Simulation summary

With DFT (PBE), we obtain for Mo2N [R-3m] (remark: doubtful: it includes the strain energy of another functional's geometry) an E_f of -0.24 eV/atom. In the lab, Mo2N (phase not stated) shows a formation enthalpy of -0.282 eV/atom (298.15 K, combustion calorimetry).

Calculations on WMoSi4 [Cmmm, No. 65] with optB86b-vdW (remark: doubtful: it includes the strain energy of another functional's geometry) yield an E_f of -0.39 eV/atom.

Calculations on rock-salt LaP [Fm-3m] with PET-OMat-S (machine-learned potential) yield an E_f of -1.59 eV/atom. Experimentally, it has a formation enthalpy of -72.2 kcal/mol (NaCl type).

Calculations on Pd8SnPb3Ge4 [Cm] with DFT (PBE) yield an E_f of -0.34 eV/atom.

Calculations on W2Se3S [Cm, No. 8] with PBE+D3(BJ) yield an E_f of -0.66 eV/atom.

With PET-MAD-S 1.6 (machine-learned potential), we obtain for PtCuAl3 [P3m1] an E_f of -0.67 eV/atom.

Calculations on W2NbTaSi8 [Cmm2, No. 35] with PET-OMat-S (machine-learned potential) yield an E_f of -0.37 eV/atom.

With WC, we obtain for α-SrSi2 (remark: doubtful: it includes the strain energy of another functional's geometry) an E_f of -0.41 eV/atom. As measured, SrSi2 (I41/amd) has a formation enthalpy of -120.9 kJ/mol (298 K, Knudsen effusion mass spectrometry and weight loss).

With DFT-LDA, we obtain for Li4B2O5 [C2/c, No. 15] (remark: doubtful: it includes the strain energy of another functional's geometry) an E_f of -2.58 eV/atom.

Calculations on AlGaIn2O6 [Cm, No. 8] with LAK (remark: doubtful: it includes the strain energy of another functional's geometry) yield an E_f of -2.26 eV/atom.

Calculations on kesterite ZnAg2SiSe4 with MACE-MPA-0 (machine-learned potential) yield an E_f of -0.40 eV/atom.

With DFT (PBEsol), we obtain for Pd6NiPtGe4Si4 [Cm] an E_f of -0.54 eV/atom.

Calculations on Bi4I3Br [Cm, No. 8] with MACE-MPA-0+D3(BJ) (machine-learned potential) yield an E_f of -0.57 eV/atom.

Calculations on SnPbCs2Br4Cl2 [I4/mmm, No. 139] with r2SCAN meta-GGA yield an E_f of -1.58 eV/atom.

Calculations on IrTeSe [Cm, No. 8] with DFT (PBE) yield an E_f of -0.29 eV/atom.

Calculations on a two-dimensional (2D) nanosheet of NiPS3 [C2/m, No. 12] (layer number N = 1) with DFT-LDA (remark: not the ground state; doubtful: it includes the strain energy of another functional's geometry) yield an E_f of -0.33 eV/atom.